Calculated properties

r²SCAN run on CsRbPoF6 (space group F-43m) finished: magnetization M = 0.0 μB per atom
GGA-PBE run on Li2IBr (space group R3) finished: density ρ = 2.31 g cm⁻³, E_hull (compound itself excluded from the hull) = 41 meV/atom, energy of cohesion = 2.84 eV/atom
r²SCAN run on K2AgCuF6 (space group #127) finished: atomic volume = 15 Å^3/atom
GGA-PBE run on dicesium chromate (space group #12) finished: atomic volume = 23 Å^3/atom [observed: Cs2CrO4 (Pnma): volume = 20.71 Å³/atom (diffraction)]
r²SCAN run on Li2Nb3S6 (space group R3m) finished: formation energy from the elements = -1.4 eV/atom
r²SCAN+U run on Cr3O8 (space group #58), element: Li finished: average Li intercalation voltage = 4.90 V, theoretical specific capacity for lithium insertion = 92 mAh/g
r²SCAN+rVV10 run on gallium oxide bromide (space group #29) finished: density ρ = 4.34 g cm⁻³, E_hull (compound itself excluded from the hull) = 5 meV/atom, energy of cohesion = 4.05 eV/atom
GGA-PBE run on NaBH4 (space group R-3m) finished: bulk modulus B0 = 19 GPa [observed: NaBH4 (Fm-3m): bulk modulus = 15 GPa]
HSE run on ferric antimonate (space group #113) finished: formation energy from the elements = -1.6 eV/atom
r²SCAN+rVV10 run on CuF2·2H2O (space group #12) finished: maximum local magnetic moment = 0.76 Bohr magnetons, magnetisation μ0M = 0.00 T, energy change from FM to the most stable non-FM ordering = -12 meV per magnetic atom [observed: ordered moment = 0.8 μB (for Cu, neutron diffraction)]
r²SCAN run on zinc nickel cyanide (space group #132) finished: formation energy from the elements = 0.2 eV/atom
r²SCAN+rVV10 run on Pb2OF2 (space group #132) finished: formation energy from the elements = -2.0 eV/atom
a test of r²SCAN+U's magnetic order (no splitting calculated) run on CrBrCl (space group #109) finished: average altermagnetic splitting ⟨ΔE⟩ from HSE06 = 0.000 eV
r²SCAN run on Gd2MgTe4 (space group P-3m1) finished: atomic volume = 36 Å^3/atom
GGA-PBEsol run on Mo3S2Cl6 (space group P3m1) finished: density ρ = 3.67 g cm⁻³
HSE run on BaPbLaFeO6 (space group #1) finished: magnetization M = 0.0 μB per atom
r²SCAN run on Cs2YbCl4 (space group #139) finished: r2SCAN-calculated ε_inf = 2.86
r²SCAN run on TaVW4Al2 (space group P-4m2) finished: bulk modulus B0 = 239 GPa
r²SCAN run on MgBeC4 (space group #134) finished: atomic volume = 14 Å^3/atom
GGA-PBE run on Co2MnSi (space group #221) finished: atomic volume = 11 Å^3/atom [observed: Co2MnSi (Fm-3m): volume = 11.09 Å³/atom (diffraction)]
r²SCAN+rVV10 run on Ni3ReO6 (space group #146) finished: magnetization M = 0.1 μB per atom
r²SCAN+U+rVV10 fit to orders, Monte Carlo run on Rb4Fe3Cl12 (space group #166) finished: Néel temperature from energy mapping = 132 K
r²SCAN+U run on CuFeF5 (space group #12) finished: maximum local magnetic moment = 4.06 Bohr magnetons, magnetisation μ0M = 0.00 T, energy change from FM to the most stable non-FM ordering = -86.9 meV per magnetic atom
r²SCAN+rVV10 run on Th6Tl2C (space group #225) finished: formation energy from the elements = -0.2 eV/atom